Os2Si3 (P-4c2): calculated and measured properties

### Lattice constant c
| source | value | notes |
|---|---|---|
| DFT (PBEsol) | 8.88 Å | calculated |
| expt. | 8.846 Å | diffraction |

### Volume
| source | value | notes |
|---|---|---|
| r2SCAN meta-GGA | 14.02 Å³/atom | calculated |
| r2SCAN+rVV10 | 13.95 Å³/atom | calculated |
| PET-OMat-S+D3(BJ) (machine-learned potential) | 13.91 Å³/atom | calculated |
| HSE06 hybrid DFT | 13.86 Å³/atom | calculated |
| DFT (PBEsol) | 13.98 Å³/atom | calculated |
| expt. | 13.75 Å³/atom | diffraction |

### Lattice constant a
| source | value | notes |
|---|---|---|
| DFT (PBEsol) | 5.611 Å | calculated |
| expt. | 5.576 Å | diffraction |